Simulation summary

According to r2SCAN, Nb in Fd-3m has a DOS near E_F (about ±0.2 eV) of 0.964 states/eV per atom, an orientationally averaged unscreened plasma frequency of 4.000 eV and a ⟨ρλ⟩ (orientational average) of 12.91 10⁻¹⁶ Ω m². Experimentally, Nb (Im-3m) has a plasma energy of 7.91 eV (from infrared Drude fit, optical) and a product of resistivity and mean free path of 3.7 10⁻¹⁶ Ω m² (the empirical constant of Goodman and Kuhn). At the MGGAC level, Co2Ni3Ag in P4/mmm, no. 123 ((001) biaxial strain, ε_∥ = +1.5%, ε_⊥ = 0) shows a DOS near E_F (about ±0.2 eV) of 0.894 states/eV per atom, an electron spin polarization in an energy window around E_F of -68.66 % and a maximum atom-resolved spin moment of 2.033 Bohr magnetons. According to HSE06, TiNiCuAl in P63mc, no. 186 has a DOS near E_F (about ±0.2 eV) of 0.439 states/eV per atom. At the WC level, Cu5Au in C2/m, no. 12 (in the unit cell of Cu5In) shows a DOS near E_F (about ±0.2 eV) of 0.298 states/eV per atom.